Calculated properties

ordered Hf0.5Zr0.5SnS4 (Pm, monoclinic), ultrathin sheet, thickness 1 layer; PBE+D3(BJ); ΔEf: -1.0 eV/atom
W3HfO8 (P1, triclinic); revTPSS (remark: doubtful: it includes the strain energy of another functional's geometry); ΔEf: -2.0 eV/atom
CuTa3 (Pm-3m, cubic); DFT (PBE) (remark: doubtful: it includes the strain energy of another functional's geometry); ΔEf: 0.2 eV/atom
Au2SrO4 (I4_1/a, tetragonal); DFT (PBE) (remark: doubtful); ΔEf: -1.1 eV/atom
Sn2Si3Ge5 (Imm2); DFT-LDA (remark: doubtful: it includes the strain energy of another functional's geometry); ΔEf: 0.1 eV/atom
AlZrN2 (P-3m1, trigonal); DFT (PBE); ΔEf: -1.1 eV/atom
K3NaBa2Sn2O8 (P1); LAK (remark: doubtful: it includes the strain energy of another functional's geometry); ΔEf: -2.0 eV/atom
WNbS4 (Cm, monoclinic), ultrathin sheet, thickness 1 layer; PBE+D3(BJ); ΔEf: -0.9 eV/atom
ordered Sn0.2Si0.8C (R3m, rhombohedral); DFT (PBE); ΔEf: 0.1 eV/atom
Si3GeCSn (Cm, monoclinic); RPBE (remark: doubtful: it includes the strain energy of another functional's geometry); ΔEf: 0.4 eV/atom
WMoSeTeS2 (P3m1); r2SCAN+rVV10; ΔEf: -0.7 eV/atom
CoFe (P2/c); r2SCAN meta-GGA (remark: doubtful: it includes the strain energy of another functional's geometry); ΔEf: -0.1 eV/atom
GaNi2As (Pmn2_1, orthorhombic); DFT-LDA (remark: doubtful: it includes the strain energy of another functional's geometry); ΔEf: -0.4 eV/atom
ordered GaSb0.8As0.2 (I-4, tetragonal); rSCAN (remark: doubtful: it includes the strain energy of another functional's geometry); ΔEf: -0.3 eV/atom
NiHfSi2 (Pmn2_1, orthorhombic); DFT (PBEsol); ΔEf: -0.7 eV/atom
Ga2AlIn9Se12 (P31m, trigonal); vdW-DF2 (remark: doubtful: it includes the strain energy of another functional's geometry); ΔEf: -0.5 eV/atom
hexagonal FeTe; rVV10 (remark: doubtful: it includes the strain energy of another functional's geometry); ΔEf: 0.2 eV/atom
ordered WSe0.75Te1.25 (Pm, monoclinic); PBE+D3(BJ); ΔEf: -0.2 eV/atom
ordered Hf0.5Zr0.5O2 (I4_1/a, tetragonal); r2SCAN meta-GGA (remark: doubtful: it includes the strain energy of another functional's geometry); ΔEf: -3.8 eV/atom
ordered InP0.4Sb0.6 (Imm2, orthorhombic); DFT-LDA; ΔEf: -0.1 eV/atom
Ga2InSb2As (P3m1, trigonal); DFT (PBEsol); ΔEf: -0.1 eV/atom
CaPbHfTiO6 (I-4); SevenNet-l3i5+D3(BJ) (machine-learned potential); ΔEf: -2.9 eV/atom
Hf5N5SO (Cm); DFT-LDA (remark: doubtful: it includes the strain energy of another functional's geometry); ΔEf: -2.2 eV/atom
Mo3TaS5Se3 (Pm, monoclinic); vdW-DF-cx (remark: doubtful: it includes the strain energy of another functional's geometry); ΔEf: -0.9 eV/atom
GaInNAs (Pm, monoclinic); PBE+D3(BJ) (remark: doubtful: it includes the strain energy of another functional's geometry); ΔEf: 0.0 eV/atom
NbBSi2 (R3m); PET-OMat-S (machine-learned potential) (remark: doubtful: it relaxed to a cell whose proportions differ from the given one's by over 8%); ΔEf: 0.1 eV/atom
MgCo6Si4Ge2 (P3m1); r2SCAN meta-GGA; ΔEf: -0.3 eV/atom
ordered CoAl0.75Ga0.25 (Im-3m, cubic); PET-OMat-S (machine-learned potential); ΔEf: -0.5 eV/atom
ordered ScTa0.5Nb0.5O4 (P2, monoclinic); DFT (PBE) (remark: doubtful: it includes the strain energy of another functional's geometry); ΔEf: -3.1 eV/atom
TlAgSe (Pnma, orthorhombic); DFT-LDA (remark: doubtful: it includes the strain energy of another functional's geometry); ΔEf: -0.2 eV/atom [lab value: formation enthalpy -74.3 kJ/mol (298 K, EMF)]
ordered Mg0.5Zn0.5S0.75Te0.25 (Amm2, orthorhombic); DFT (PBEsol); ΔEf: -0.9 eV/atom
Ga2TeSe (P3m1); PBEsol+D3(BJ); ΔEf: -0.4 eV/atom